Simulation summary

Formula & Space group & Case & Functional & Remark & Result & lab value \\
\hline
W3CrO12 & Cm & - & r2SCAN & - & volume 13.7 Å³/atom & - \\
Hf2ZrSiC4 & P3m1 & P3m1 order with 20% unlike pairs & r2SCAN & - & theoretical band gap 1.33 eV & - \\
ZnPbHg6Se8 & Pm & - & TASK & - & theoretical smallest direct gap 0.962 eV & - \\
PdTe2 & P-3m1 & -3% biaxial strain in the (10-10) plane & PET-OMat-S (machine-learned potential) & - & volume 24.5 Å³/atom & unstrained PdTe2 (P-3m1): volume 23.90 Å³/atom (113 K, diffraction) \\
Nb3Si2 & P4/mbm & under biaxial strain of +1.6% in the (100) plane & MACE-MPA-0 (machine-learned potential) & - & volume 16.0 Å³/atom & - \\
O1-NiO2 & - & uniaxially strained by -1.5% along [0001] & PBEsol+DMFT & - & largest lasting moment of a d shell in the paramagnet 0.039 μB; largest instantaneous moment of a d shell 1.191 μB & - \\
Cu2CdSiO4 & Ama2 & - & PBEsol & without LO-TO splitting & highest zone-center phonon 900 cm-1 & - \\
NbSn & P213 & - & PBEsol & - & volume 19.6 Å³/atom & - \\
KYHfTiO6 & F-43m & under 4 GPa pressure & MS1 & - & electron effective mass 0.53 m_e & - \\
Ti4N5 & I4/m & - & RPA@r²SCAN & - & formation energy -1.51 eV/atom & - \\
Sc6O & P-31m & - & r2SCAN & - & volume 21.1 Å³/atom & - \\
BaNdMn2O5 & P4/mmm & - & HSEsol & - & largest spin moment on one atom 4.083 μB & - \\
AgNiIn2 & P3m1 & - & rSCAN & doubtful: the k-mesh, or the interpolation on it, may be too coarse & density of states within about 0.2 eV of the Fermi level 0.491 states/eV per atom; mean Fermi velocity 6.038 10⁵ m/s & - \\
Pt2Al & Pnma & - & PBEsol & - & volume 14.4 Å³/atom & - \\
CaGa2Sb & P4/mmm & - & r2SCAN & - & formation energy -0.38 eV/atom & - \\
In4N3P & Cm & - & HSE06 & - & theoretical smallest direct gap 0.212 eV & - \\
WSSe & R3m & - & rVV10 & - & lattice constant a 3.284 Å; lattice constant c 38.43 Å; density 8.184 g/cm³; mean distance to the nearest neighbour 2.487 Å & - \\
B2 VRu & - & initialized in the CsCl-type phase & r2SCAN & - & formation energy -0.29 eV/atom & - \\
Mg2Sc2Nb & I4/mmm & - & OFR2 & - & volume 21.5 Å³/atom & - \\
Ca4AgSnN2 & Amm2 & under uniaxial strain of +2.4% in the [001] direction, other dimensions fixed & r²SCAN-L & - & density of states within about 0.2 eV of the Fermi level 0.278 states/eV per atom & - \\
SrCd2F6 & C2/m & - & HSE06 & - & volume 17.6 Å³/atom & - \\
Hg2MgSTe2 & I-4m2 & under biaxial strain of +0.5% in the (110) plane & HSE06 & - & strain normal to the (110) plane -0.679 % & - \\
NaO2Cl & C2/c & - & PBEsol & - & lattice constant a 6.521 Å; lattice constant b 6.427 Å; lattice constant c 6.435 Å; density 2.515 g/cm³; mean distance to the nearest neighbour 1.782 Å; β of the conventional cell 117.7 ° & b = 6.442 Å (diffraction, on the paper's own axes), density 2.5 g/cm³ \\
fct FePt & - & +4.5% shear, axes [110] and [001] & TM & - & theoretical band gap 0.00 eV & - \\